DFT results

MnInAl (space group P42/mmc) was studied in DFT (PBEsol) (remark: not the ground state), where its calculated band gap equals 0.00 eV. Within HSE06 hybrid DFT, IrIn6 (space group P4/mmm) (-3% biaxial strain in the (001) plane) is found to have a calculated band gap of 0.00 eV. CoAuCu (space group P3m1) ((11-20) biaxial strain, ε_∥ = +3%, ε_⊥ = 0) was studied in PBEsol+DMFT, where its calculated band gap equals 0.00 eV. indium sulphide (space group C2/m) was studied in WC, where its calculated band gap equals 0.91 eV. Measurements on In2S3 (beta, tetragonal, I41/amd) find a band gap of 2.0 eV (single crystal, optical absorption). ditantalum carbide (space group R-3m) was studied in DFT-LDA, where its calculated band gap equals 0.00 eV. In the lab, Ta2C (hexagonal) shows a band gap of 0 eV (metallic, no gap). Within HSE06 hybrid DFT, SrCd2O3 (space group Immm) is found to have a calculated band gap of 1.31 eV. Al4SbN3 (space group Cm) was studied in HSE06 hybrid DFT, where its calculated band gap equals 0.00 eV. Within HSE06 hybrid DFT, Ga2B2As3Sb (space group R3m) is found to have a calculated band gap of 0.72 eV. WAl (space group Pmma) (at the lattice parameters of WIr) was studied in DFT (PBEsol), where its calculated band gap equals 0.00 eV. Tl4SbPBi2 (space group I-4) was studied in MVS, where its calculated band gap equals 0.00 eV. Within GLLB-SC, CdZnTe2 (space group I-42d) is found to have a calculated band gap of 1.58 eV. ZrVBi (space group I4/mmm) (on the lattice of ZrVSb) was studied in MGGAC, where its calculated band gap equals 0.00 eV.